{"formula": "Pb4S3O", "sg": "Pm", "xc": "rVV10", "remark": "doubtful: the cell and its end members may not have kept one structure", "energy of mixing from PbO and PbS in the Pbcm structure [meV/atom]": 98.61}
{"formula": "α-lithium antimonide", "case": "(0001)-oriented surface, film 12.5 angstroms in thickness", "xc": "PBE0@PBE", "ionization potential [eV]": 3.80, "experimental value": "Li3Sb (α, Na3As type, P63/mmc): ionisation energy = 3.9 eV (photoemissive threshold)"}
{"formula": "zinc-blende aluminum phosphide", "sg": "F-43m, #216", "xc": "PBE", "lattice constant a [Å]": 5.512, "experimental value": "a = 5.463 Å (cubic)"}
{"formula": "ordered Si2.5Ge1.5C", "sg": "I-4m2, #119", "case": "(100)-oriented surface, film 7.2 angstroms in thickness", "xc": "PBEsol", "mean distance to the nearest neighbour [Å]": 2.131, "distance between the film's outermost nuclei [Å]": 7.115, "shortest distance between two atoms [Å]": 1.833}
{"formula": "hexagonal vanadium disilicide", "case": "(0001)-oriented surface, film 8.5 angstroms in thickness", "xc": "LDA", "density of states within about 0.2 eV of the Fermi level [states/eV per atom]": 0.876, "spin polarisation near the Fermi level [%]": -0.71, "largest spin moment on one atom [μB]": 0.621}
{"formula": "1T-SnSe2", "sg": "P-3m1", "case": "sheet, 3 layers", "xc": "HSE06@PBE", "calculated band gap [eV]": 1.23, "experimental value": "bulk SnSe2 (1T layered hexagonal (trigonal), P-3m1): band gap = 1.0 eV (optical absorption)"}
{"formula": "ordered Mg0.2Cd0.8Se0.4Te0.6", "sg": "I-4m2, #119", "case": "(100)-oriented surface, film 6.7 angstroms in thickness", "xc": "vdW-DF", "remark": "doubtful: it includes the strain energy of another functional's geometry", "surface energy [J/m2]": 0.37}
{"formula": "Ru4Rh2CoNiAl8", "sg": "Cmmm, #65", "xc": "PBE", "density of states within about 0.4 eV of the Fermi level [states/eV per atom]": 0.433}
{"formula": "WSiC2", "sg": "P63mc, #186", "xc": "PBE", "lattice constant a [Å]": 3.105, "lattice constant c [Å]": 11.28}
{"formula": "NiSi2", "sg": "I4/mcm", "case": "(100) surface, 5.5 Å film", "xc": "PBEsol", "density of states within about 0.2 eV of the Fermi level [states/eV per atom]": 0.281}
{"formula": "CaCl2-type vanadium dioxide", "xc": "PBE", "lattice constant a [Å]": 4.587, "lattice constant b [Å]": 4.590, "lattice constant c [Å]": 2.843}
{"formula": "tantalum hemicarbide (Ta2C)", "case": "slab cut parallel to the (10-10) plane, ≈8 Å thick, Ta → Nb substitution at the outermost Ta sites", "xc": "PBE", "work function [eV]": 3.10}